Computed values

Calculations on SSn₈Te₇ (Pmmm) with GGA-PBEsol yield a lattice constant a of 4.401 Å, a lattice constant b of 8.811 Å, a lattice constant c of 12.45 Å, a density of 6.451 g/cm³ and a mean distance to the nearest neighbour of 3.062 Å.

With MACE-MPA-0+D3(BJ) (machine-learned potential), we obtain for CsNaSeO4 (P-3m1) a volume of 18 Å³/atom.

Calculations on CuO₂Sn (P4mm) with r2SCAN+rVV10 (remark: doubtful) yield a density of states within about 0.2 eV of the Fermi level of 0.317 states/eV per atom.

In experiments on Co2LaP2 (I4/mmm), the net moment is 0.184 μB/atom (at 2 K, from Arrott plots of the magnetisation, on a single crystal). Calculations on ThCr2Si2-type Co₂LaP₂ (↑↓↑↓ spin stacking of (100) planes) with r²SCAN yield a net magnetic moment of 0.0 μB/atom.

With GFN1-xTB (tight binding), we obtain for Al4P2AsSb (Pmm2) a volume of 22 Å³/atom.

With GGA-PBEsol, we obtain for AlGaInSb₃ (Cm) a formation energy of -0.1 eV/atom.

Calculations on BeCd₃O₄ (P3m1) with GGA-PBEsol yield a formation energy of -1.2 eV/atom.

Calculations on Hf₂KLaO₆ (Amm2) with r²SCAN yield a computed band gap of 4.1 eV.

With HSE, we obtain for Ge₅Se₄Te (C2/m) (under 0.5 GPa pressure) a computed band gap of 0.3 eV.

With GGA-PBEsol, we obtain for Al₂HfMgO₆ (R32) a formation energy of -3.1 eV/atom.

Experiment gives O3SrTi (Pm-3m) a formation enthalpy of -1671 kJ/mol (298 K, Kubaschewski's thermochemical tables). Calculations on antiferrodistortive O₃SrTi with MACE-MPA-0 (machine-learned potential) yield a formation energy of -3.3 eV/atom.

Calculations on Hf3ZrS6Se2 (Pm) with PBE+D3(BJ) yield a hole mass (harmonic mean over directions) of 0.400 m_e, a shear modulus (Hill average) of 27.79 GPa and a Young's modulus (Hill average) of 67.37 GPa.

Calculations on LaNaO₆Ti₂ (P4/mmm) with r²SCAN (remark: doubtful) yield a hole mass (harmonic mean over directions) of 1.447 m_e.

When CdO3Si (P21/c) is measured, the density is 4.928 g/cm³. With GGA-PBE, we obtain for CdO₃Si (Cm) a density of 5.007 g/cm³, a mean distance to the nearest neighbour of 1.812 Å, a lattice constant a of 13.52 Å, a lattice constant b of 2.807 Å, a lattice constant c of 6.844 Å and a β of the conventional cell of 105.7 °.

With GGA-PBE, we obtain for Mg₇O₈Zn (P2/m) ((010)-plane biaxial strain: -1.5%) a lattice constant a of 5.136 Å, a lattice constant b of 3.035 Å, a lattice constant c of 9.837 Å, a density of 3.998 g/cm³, a mean distance to the nearest neighbour of 2.092 Å and a shortest distance from O to its first shell of neighbours of 2.082 Å.

Calculations on GeO₆PbRuTa (F-43m) with GGA-PBE yield a formation energy of -1.4 eV/atom.

Calculations on cubic O₃PbTi (relaxed from Pmmm) with r²SCAN yield an energy relative to the P4mm structure of 21.38 meV/atom.

Calculations on Si₂WZr (Pmmm) with LDA yield a density of states within about 0.2 eV of the Fermi level of 0.550 states/eV per atom and a mean Fermi velocity of 5.442 10⁵ m/s.

Calculations on Ge₅N₈Sn (R-3m) with r²SCAN yield a computed smallest direct gap of 2.035 eV.

In experiments on unstrained BaO3Zr (Pm-3m), the band gap is 4.93 eV (powder, diffuse reflectance). With HSE, we obtain for cubic BaO₃Zr (Pm-3m) ((001)-plane biaxial strain: -3%) a computed band gap of 4.6 eV.

Calculations on CoFe₆Mn (Pmm2) (under 16 GPa pressure) with GGA-PBE yield a volume of 10 Å³/atom.

With r2SCAN+rVV10, we obtain for graphite (C) (P6₃/mmc) (strained +2.25% in shear between [1-100] and [11-20]) a lowest optical phonon at the zone centre (negative if imaginary) of 43.85 cm⁻¹.

Calculations on MgO₄Zn₃ (Amm2) ((010)-plane biaxial strain: -1.2%) with PBE+D3(BJ) yield a hole mass (harmonic mean over directions) of 0.671 m_e, an energy relative to the unstrained cell of 2.329 meV/atom and a mean in-plane stress, positive in tension of -2.361 GPa.

Calculations on GaIn₃P₃Sb (Pm) (under uniaxial strain of +0.5% in the [010] direction) with PET-MAD-S 1.6 (machine-learned potential) yield a volume of 26 Å³/atom.

As measured, AlCMn3 (Pm-3m) at ambient pressure has a saturation moment per atom of 0.726 μB (powder, 77 K, Faraday balance). With r²SCAN, we obtain for AlCMn₃ (Pm-3m) (under 2.5 GPa pressure) a net magnetic moment of 1.8 μB/atom.

With PBE+D3(BJ), we obtain for α′-Ag3In (Pm-3m) (+0.8% biaxial strain in the (111) plane) (remark: doubtful) a density of states within about 0.2 eV of the Fermi level of 0.301 states/eV per atom and an energy relative to the unstrained cell of 0.287 meV/atom.

Measurements on AlRu (Pm-3m) find a Poisson's ratio of 0.28 (polycrystal, experimental column of Table 8). With GGA-PBE, we obtain for CsCl-type AlRu an elastic constant C44 of 125.1 GPa, a Poisson's ratio (Hill average) of 0.276, a longitudinal speed of sound in a polycrystal of 6.664 km/s, a transverse speed of sound in a polycrystal of 3.708 km/s and an elastic Debye temperature of 515.6 K.

With GGA-PBEsol, we obtain for Mg₂O₄Si (P-3m1) (+2% [0001] uniaxial strain, lateral dimensions fixed) a mean distance to the nearest neighbour of 1.785 Å, a shortest distance from Si to its first shell of neighbours of 1.635 Å and a longest distance from Si to its first shell of neighbours of 1.667 Å.

With GGA-PBE, we obtain for Cr4Ti2Si5 (Ibam) a largest spin moment on one atom of 0.000 μB.

With r²SCAN, we obtain for BaSrTi2O6 (Pm) (+1.2% biaxial strain in the (001) plane) a mean electron effective mass of 0.78 m_e.

Calculations on AlGa₂In₃P₆ (P3m1) with GGA-PBEsol yield a density of 4.244 g/cm³, a mean distance to the nearest neighbour of 2.425 Å, a lattice constant a of 3.989 Å, a lattice constant c of 19.78 Å and a mean distance from the P site to its 4 nearest neighbours of 2.454 Å.

Calculations on LaNiO₄Sr (Cmcm) with GGA-PBE yield a formation energy of -2.3 eV/atom.